First-principles data

rhombohedral SnPbSi₆ in R3m was studied in DFT (PBEsol) (remark: without LO-TO splitting), where its highest optical phonon frequency at Γ equals 438 cm^-1.
Within revTPSS, hexagonal TaCrN₂ in P-6m2 (at 6 GPa) is found to have a computed band-gap energy of 0.00 eV.
Within rev-vdW-DF2, orthorhombic BePbF₄ in Pnma (at 0.5 GPa) is found to have a longest Pb–neighbour distance in the first coordination sphere of 2.473 angstrom and a ΔV/V of -2.848 %.
Within DFT (LDA), Pb2CdS2Se in P3m1 (remark: without LO-TO splitting) is found to have a highest optical phonon frequency at Γ of 236 cm^-1.
trigonal GeSi₅ in P3m1 (-1% biaxial strain in the (0001) plane) was studied in DFT (PBE), where its average electron effective mass equals 0.30 m0.
Within non-SCC DFTB (tight binding), beta-trisilicon tetranitride (at 4 GPa) is found to have a lowest optical phonon frequency at Γ (imaginary shown as negative) of 126.5 cm^-1.
Within PET-MAD-S 1.6 (machine-learned potential), hexagonal mercury(II) sulfide in P6₃mc (remark: without LO-TO splitting) is found to have a highest optical phonon frequency at Γ of 279 cm^-1. Measurements on HgS (P3121) find a highest zone-centre phonon of 342 cm⁻¹ (Raman and infrared spectroscopy).
Within LAK, WMoTe4 in P-3m1 (+2% uniaxial strain along [0001]) is found to have a computed band-gap energy of 0.84 eV.
Within DFT (r2SCAN), monoclinic ZrVTi₂Ge₂Si₆ in C2 (on the lattice of HfZrTi2Ge2Si6) (remark: doubtful: the average over energy may be far from the value at the Fermi level itself, and can even change the other way) is found to have a D(E) averaged from about 0.4 eV below to about 0.4 eV above E_F of 0.326 states/eV per atom.
Within DFT (PBEsol), monoclinic vanadium diphosphide in C2/m (on the lattice of NbP2) is found to have a mean nearest-neighbour (NN) spacing of 2.482 angstrom and a ⟨d⟩ from the V site to its 8 NNs of 2.560 angstrom.
Within DFT (PBE), rhombohedral Ga₂Al₂PSb₃ in R3m (remark: doubtful: it includes the strain energy of another functional's geometry) is found to have a heat of formation of -0.18 eV per atom.
Within DFT (r2SCAN), cubic SrSnO3 in Pm-3m is found to have a computed band-gap energy of 2.21 eV. In the lab, SrSnO3 (Pnma) shows a band gap of 4.0 eV (approximate value).
Within DFT (PBE), hexagonal LuAl₃C₃ in P6₃/mmc is found to have a cell volume per atom of 12.3 Å^3/atom.
PdNi7Si4 in P-3m1 (at 5 GPa) was studied in revPBE, where its D(E) averaged from about 0.4 eV below to about 0.4 eV above E_F equals 0.487 states/eV per atom.
hexagonal Zr₂TiN in P6₃/mmc was studied in DFT (r2SCAN), where its D(E) averaged from about 0.2 eV below to about 0.2 eV above E_F equals 0.730 states/eV per atom.
Si7C4Ge3 in Imm2 (-3.6% biaxial strain in the (001) plane, other dimensions held) was studied in DFT (PBEsol), where its D(E) averaged from about 0.4 eV below to about 0.4 eV above E_F equals 0.163 states/eV per atom and its direction-averaged in-plane stress σ_ip (positive for tension) equals -13.31 GPa.